First-principles data

Task: estimate the PBEsol result for TaPt₂ [Cmcm, no. 63] (sheared by +4.5% between the [001] and [100] axes).
Answer: density of states within about 0.2 eV of the Fermi level 0.436 states/eV per atom, energy relative to the unstrained cell 10.77 meV/atom and shear stress 4.884 GPa

Task: estimate the HSE06 result for Pt3Zn2Al [Cmmm].
Answer: volume 14.4 Å³/atom

Q: What does LDA give for ordered FeAl₀.₂₅Ga₀.₇₅Ge [I4mm, no. 107] (remark: doubtful: it includes the strain energy of another functional's geometry)?
A: The energy of mixing from FeAlGe and FeGaGe in the P4/nmm structure is 0.140 meV/atom.

Task: estimate the SevenNet-l3i5 (machine-learned potential) result for ordered Nb₀.₅Ta₀.₅Mo₂ [Cmmm, no. 65].
Answer: bulk modulus 227 GPa

Task: estimate the PET-OMAD-S (machine-learned potential) result for ScGa3Al2N6 [P-4m2].
Answer: bulk modulus 178 GPa

Q: What does PET-MAD-S 1.6 (machine-learned potential) give for BaPt₃P [P4mm, no. 99]?
A: The energy of formation is -0.88 eV/atom.

Q: What does Stillinger-Weber (force field) give for ordered CdS₀.₂Te₀.₆Se₀.₂ [P1, no. 1]?
A: The shear modulus (Hill average) is 24.51 GPa, the Young's modulus (Hill average) is 62.73 GPa, the highest zone-centre vibration of the computed cell is 337.9 cm⁻¹, the energy of mixing from Cd5STe4 and Cd5SSe4 in the I-4 structure is 5.992 meV/atom, the Poisson's ratio (Hill average) is 0.280 and the longitudinal speed of sound in a polycrystal is 3.744 km/s.

Q: What does r2SCAN give for ordered Mg₀.₇₅Cd₀.₁₂₅Zn₀.₁₂₅Se [P4/mmm, no. 123] (remark: doubtful: the gap is so narrow that the bands may be crossed or inverted)?
A: The calculated smallest direct gap is 0.445 eV.

Q: What does HSE06+D3(BJ) give for Bi2SeSTe [Cm]?
A: The energy of mixing from Bi2Se2Te and Bi2S2Te in the R-3m structure is 0.200 meV/atom.

Task: estimate the MACE-MPA-0 (machine-learned potential) result for Pb4Sn2SeTe5 [P3m1].
Answer: shear modulus (Hill average) 18.83 GPa, Young's modulus (Hill average) 48.16 GPa, elastic constant C11 61.97 GPa, elastic constant C12 21.24 GPa, elastic constant C13 27.47 GPa and elastic constant C33 50.47 GPa

Task: estimate the LDA result for GeSeS [P2/m, no. 10] (at the lattice parameters of SiSeS).
Answer: lowest optical phonon at the zone centre (negative if imaginary) 88.99 cm⁻¹

Task: estimate the GAM result for Fr4Br3I [Cmmm] (remark: doubtful: it includes the strain energy of another functional's geometry).
Answer: energy of formation -1.68 eV/atom

Task: estimate the r²SCAN+rVV10 result for CuSn₃O₄ [Amm2, no. 38] (remark: doubtful: two programs disagree under rVV10).
Answer: lattice constant c 9.521 Å

Task: estimate the PBEsol result for ordered Sn₀.₁Ge₀.₃Si₀.₆ [Imm2, no. 44].
Answer: bulk modulus 79 GPa

Q: What does PBEsol give for ordered Ni₂Sn₀.₅Si₀.₅O₄ [F-43m, no. 216] (pressurized to 8 GPa) (remark: without LO-TO splitting)?
A: The top optical phonon is 767 cm-1.

Q: What does SOGGA11 give for niobium monoarsenide [I4₁md, no. 109]?
A: The lowest optical phonon at the zone centre (negative if imaginary) is 140.4 cm⁻¹.

Q: What does PET-MAD-S 1.6 (machine-learned potential) give for Sc₄Zn₃Ga [R-3m, no. 166]?
A: The elastic constant C44 is 35.82 GPa, the Poisson's ratio (Hill average) is 0.259, the longitudinal speed of sound in a polycrystal is 5.085 km/s, the transverse speed of sound in a polycrystal is 2.900 km/s and the elastic Debye temperature is 362.4 K.

Task: estimate the PBEsol result for Sr₂Sb₂O₂S₃ [C2/m, no. 12].
Answer: calculated smallest direct gap 1.091 eV
In experiments on Sr2Sb2O2S3 (P21/c), the band gap is 2.44 eV (powder, diffuse reflectance).

Q: What does r²SCAN+D3(BJ)-ATM give for ordered In₀.₄Ga₀.₂Al₀.₄Sb [R3m, no. 160]?
A: The energy of formation is -0.20 eV/atom.

Task: estimate the PBEsol result for TaIr₅ [Cmmm, no. 65] (biaxially strained by +0.75% in the (001) plane).
Answer: volume 14.6 Å³/atom

Task: estimate the PBEsol result for CdZn5SSe5 [Pm] (on the lattice of MgZn5SSe5) (remark: doubtful).
Answer: static permittivity 10.2

Task: estimate the LDA (VWN) result for SrBaPCl [P3m1, no. 156] (remark: doubtful).
Answer: hole mass (harmonic mean over directions) 2.515 m_e

Task: estimate the evGW0@r²SCAN result for beta-trigermanium tetranitride (biaxially strained by -1% in the (10-10) plane).
Answer: calculated smallest direct gap 4.353 eV

Q: What does PET-OMAD-S (machine-learned potential) give for Ca2Ti2SnSiO10 [C2] (+2.25% biaxial strain in the (010) plane)?
A: The lowest optical phonon at the zone centre (negative if imaginary) is -192.7 cm⁻¹.